indium gallium nitride InGa2N3 in P6_3mc
functional: PBEsol+D3
volume: 12.7 Å³ per atom

magnesium cadmium zinc selenide Mg2CdZnSe4 in P4/mmm
functional: DFT (PBEsol)
remark: doubtful
density of states within about 0.2 eV of the Fermi level: 0.114 states/eV per atom

Ni3Sb in P63/mmc, +1.5% biaxial strain in the (0001) plane
functional: PBEsol+SOC
density of states within about 0.2 eV of the Fermi level: 0.831 states/eV per atom

B3 zinc oxide, -3% uniaxial strain along [111]
functional: Tersoff (force field)
volume: 11.7 Å³ per atom
experiment: unstrained ZnO (P63mc): volume = 11.90 Å³/atom (293 K, diffraction)

CoBC12P in Ima2
functional: DFT (PBE)
largest spin moment on one atom: 0.610 μB

lanthanum copper germanide LaCu2Ge2 in I4/mmm
functional: LAK
density of states within about 0.2 eV of the Fermi level: 0.270 states/eV per atom

indium aluminum antimonide InAlSb2 in P3m1
functional: DFT (PBE)
elastic constant C33: 88.77 GPa
elastic constant C44: 18.83 GPa

thallium monoselenide (TlSe) in P6_3/mmc, started as NiAs type
functional: MS2
remark: doubtful: it includes the strain energy of another functional's geometry
energy relative to the I4/mcm structure: 48.49 meV/atom

potassium lithium tin nitride KLiSnN2 in P-4m2, -1% biaxial strain in the (100) plane
functional: HSE06@PBE
calculated smallest direct gap: 1.731 eV

intermetallic TaWRh6 in P4/mmm
functional: DFT (PBE)
density of states within about 0.2 eV of the Fermi level: 0.574 states/eV per atom
shear modulus (Hill average): 163.1 GPa
Young's modulus (Hill average): 409.1 GPa
elastic constant C11: 444.4 GPa
elastic constant C12: 194.6 GPa
elastic constant C13: 194.0 GPa

NaLi2Sc3N3Cl3 in Cm, +1.2% biaxial strain in the (010) plane
functional: AM05
calculated smallest direct gap: 3.502 eV

calcium titanium nitride CaTiN2 in P-6m2
functional: DFT (PBEsol)
volume: 13.4 Å³ per atom
experiment: CaTiN2 (Pmmn): volume = 13.41 Å³/atom (293 K, diffraction)

zinc titanium manganese oxide Zn2TiMnO6 in P4/mmm
functional: DFT-LDA
remark: not the ground state
calculated band gap: 0.00 eV

neodymium orthoferrite (NdFeO3) in Pnma
functional: PBE+U
volume: 12.2 Å³ per atom
experiment: volume = 11.82 Å³/atom (293 K, diffraction)

cubic perovskite PbSnO3 in Pm-3m, at 3 GPa
functional: SevenNet-l3i5 (machine-learned potential)
volume: 13.8 Å³ per atom
experiment: PbSnO3 (Fd-3m) at ambient pressure: volume = 15.39 Å³/atom (diffraction)

cubic barium titanate, -2.4% biaxial strain in the (001) plane
functional: DFT (PBEsol)
lowest optical phonon at the zone centre (negative if imaginary): -235.1 cm⁻¹

PbCdI4 in P3m1
functional: revPBE+D3(BJ)
mean electron mass: 0.50 electron masses

rubidium selenide Rb2Se3 in Cmc2_1
functional: DFT (PBEsol)
volume: 32.2 Å³ per atom
experiment: volume = 34.02 Å³/atom (diffraction)

holmium (Ho) in P6_3/mmc
functional: MS2
net moment: 3.81 μB per atom
experiment: saturation moment per atom = 10.34 μB (extrapolated to 0 K)

intermetallic Ca4ZnBi in P4mm
functional: WC
calculated band gap: 0.00 eV

PtZrTiS6, sheet, on the lattice of HfZrTiS6
functional: DFT-LDA
electron affinity: 5.63 eV

intermetallic PdPt2 in P-3m1, on the lattice of PdNi2
functional: DFT (PBEsol)
resistivity times mean free path, ρλ (along c): 3.362 10⁻¹⁶ Ω m²

SiSbBr in P3m1, on the lattice of SiSbI
functional: DFT-LDA
mean Fermi velocity: 3.774 10⁵ m/s

TiOTe in P3m1
functional: PBE+rVV10L
energy of formation: -1.71 eV per atom

InBNSb in P-6m2
functional: PBE+D3(BJ)
bulk modulus: 61 GPa

intermetallic MnNi in Amm2, +1% uniaxial strain along [010]
functional: optB88-vdW
remark: doubtful: the average over energy may be far from the value at the Fermi level itself, and can even change the other way
density of states within about 0.4 eV of the Fermi level: 1.278 states/eV per atom

potassium lithium niobium oxide KLiNb2O6 in R32, at 6 GPa
functional: DFT (PBEsol)
lattice constant a: 5.387 Å
lattice constant c: 13.62 Å
density: 4.770 g/cm³
mean distance to the nearest neighbour: 2.036 Å
shortest distance from K to its first shell of neighbours: 2.500 Å
longest distance from K to its first shell of neighbours: 2.888 Å

HfSiC2 in R3m
functional: PET-MAD-S 1.6 (machine-learned potential)
lowest optical phonon at the zone centre (negative if imaginary): 145.0 cm⁻¹

tin copper oxide SnCuO2 in P4mm
functional: optB88-vdW
elastic constant C13: 23.87 GPa
elastic constant C33: 13.53 GPa
elastic constant C44: 5.20 GPa
Poisson's ratio (Hill average): 0.298

copper indium gallium selenide Cu2InGaSe4 in I-4, -3% biaxial strain in the (001) plane
functional: CHGNet 0.3.0 (machine-learned potential)
energy relative to the unstrained cell: 2.937 meV/atom
mean in-plane stress, positive in tension: -0.635 GPa

Co6ZnGeC2 in P4/mmm, -1.6% biaxial strain in the (001) plane
functional: DFT-LDA
volume: 9.6 Å³ per atom

Hg2AsCl in P3m1, on the lattice of Cd2AsCl
functional: DFT (PBE)
lowest optical phonon at the zone centre (negative if imaginary): 13.20 cm⁻¹